Calculated properties

Zr3Se2 (space group I4/mmm) by DFT-LDA => calculated VBM–CBM gap 0.00 eV
In4GaP4As (space group I-4m2) by PET-OMat-S (machine-learned potential) => average volume per atom 25.9 Å³ per atom
h-boron nitride, +4.5% shear strain between [0001] and [1-100] by GFN1-xTB (tight binding) => ΔE vs. the undeformed cell 0.018 meV per atom, shear stress component 0.017 GPa
WIr2Rh (space group Cmcm) by PET-OMat-S (machine-learned potential) => Voigt–Reuss–Hill shear modulus 178.8 GPa, Hill-averaged Young's modulus 453.9 GPa, Γ-point frequency of the computational cell's topmost phonon branch 224.2 cm⁻¹, ΔH_mix relative to WIr3 (P63/mmc) and WRh3 (P63/mmc) -12.06 meV per atom, isotropic Poisson ratio (VRH) 0.269, aggregate compressional wave velocity VP 5.444 km s⁻¹
fluorite-type lutetium dihydride, +4.5% shear strain between [001] and [110] by DFT (PBEsol) => electronic DOS in a window of about ±0.2 eV centered on the Fermi energy 0.193 states/eV per atom, mean magnitude of the group velocity on the Fermi surface 7.173 10⁵ m/s, Drude plasma energy ħω_p averaged over directions 5.125 eV, direction-averaged ρλ 13.73 10⁻¹⁶ Ω m², ΔE vs. the undeformed cell 5.060 meV per atom, shear stress component 3.566 GPa
LiCa2Mg3Au6 (space group Cmmm) by MACE-MPA-0 (machine-learned potential) => bulk elastic modulus 59 GPa
Pt2Ni2CuRu3 (space group Fmmm), +2% biaxial strain in the (001) plane by DFT (PBEsol) => electronic DOS in a window of about ±0.2 eV centered on the Fermi energy 1.596 states/eV per atom, ΔE vs. the undeformed cell 10.09 meV per atom, mean in-plane normal stress in the tension-positive convention 6.059 GPa
BaSr2NiS3O (space group C2/c) by PBEsol+DMFT => max. long-lived d moment (PM state) 1.919 μ_B, largest instantaneous d-electron local moment 1.963 μ_B
ScLaPt2Al2 (space group P-3m1) by r2SCAN meta-GGA => a 4.452 Å, c 7.090 Å, D_calc 8.570 g/cc, mean NN distance 2.753 Å, shortest La nearest-neighbour distance 3.338 Å, distance from La to its farthest first-shell neighbor 3.545 Å
TaAu (space group P4/mmm) by HSE06 hybrid DFT => ΔHf -0.02 eV/atom
Nb2V3Al (space group R-3m), +2.4% biaxial strain in the (11-20) plane by HSE06 hybrid DFT (remark: without LO-TO splitting) => highest optical phonon frequency at Γ 425 cm⁻¹
Cd4SSe2Te (space group R3m) by SevenNet-l3i5 (machine-learned potential) => ΔHf -0.42 eV/atom
InAl4P3As2 (space group Imm2) by GFN1-xTB (tight binding) => average volume per atom 22.3 Å³ per atom
AgZn2AlS4 (space group I-42m) by DFT (PBEsol) (remark: doubtful) => phonon thermal conductivity κph in the plane normal to c at 300 K 5.382 W/(m K)
cubic Laves phase ZrCo2, -0.8% uniaxial strain along [001] by DFT (PBEsol) => average volume per atom 13.1 Å³ per atom; vs measured: unstrained ZrCo2 (Fd-3m): volume = 13.89 Å³/atom (diffraction)
Ti6InBi (space group P-6m2) by DFT-LDA => average volume per atom 17.1 Å³ per atom
YAu2Sn (space group I4/mmm) by HSE06 hybrid DFT => electronic DOS in a window of about ±0.2 eV centered on the Fermi energy 0.268 states/eV per atom, mean magnitude of the group velocity on the Fermi surface 11.90 10⁵ m/s
Ga3AlAs3Sb (space group R3m), +3.6% shear strain between [0001] and [1-100] by r2SCAN meta-GGA => lowest zone-centre optic mode frequency (negative when imaginary) 43.69 cm⁻¹
LiSr2AgO4 (space group P4/mmm), +3% uniaxial strain along [001], other dimensions held by HSE06 hybrid DFT => mean NN distance 2.167 Å, shortest Li nearest-neighbour distance 2.040 Å, distance from Li to its farthest first-shell neighbor 2.040 Å
ZrNi5 (space group Cmmm), +0.8% uniaxial strain along [010] by DFT (PBEsol) => average volume per atom 11.9 Å³ per atom
LiCuHfBr6 (space group R3) by DFT (PBEsol) (remark: doubtful: two programs disagree under PBEsol) => isotropic Poisson ratio (VRH) 0.253
ZrNbMoCu (space group F-43m), on the lattice of ZrNbMoIr by TM => calculated VBM–CBM gap 0.00 eV
IrRhP2S2 (space group P21) by r2SCAN meta-GGA => average volume per atom 15.2 Å³ per atom
Cs2YbCl4 (space group I4/mmm) by DFT (PBEsol) => lowest zone-centre optic mode frequency (negative when imaginary) 35.57 cm⁻¹